Within PBE, SrV2Hg2 in C2/m is found to have an atomic volume of 23.2 Å³/atom.
Within PET-OMAD-S (machine-learned potential), SnTe2 in #227 is found to have an atomic volume of 30.0 Å³/atom.
BaPbZr2O6 in #121 was studied in MACE-MPA-0 (machine-learned potential), where its atomic volume equals 15.0 Å³/atom.
Within PBEsol, isoferroplatinum (Pt3Fe) (remark: not the ground state) is found to have an atomic volume of 14.3 Å³/atom. Experimentally, it has a volume of 14.42 Å³/atom (diffraction).
Within MACE-MPA-0 (machine-learned potential), MgP2O6 in #15 is found to have an atomic volume of 11.7 Å³/atom.
Within rev-vdW-DF2, awaruite (Ni3Fe) is found to have an atomic volume of 10.9 Å³/atom. Measurements on it find a volume of 11.14 Å³/atom (diffraction).
Within PET-OMat-S (machine-learned potential), Fe7NiB4 in Amm2 (at 5 GPa) is found to have an atomic volume of 8.8 Å³/atom.
Within PBEsol, AlInGa2O6 in #164 is found to have an atomic volume of 10.7 Å³/atom.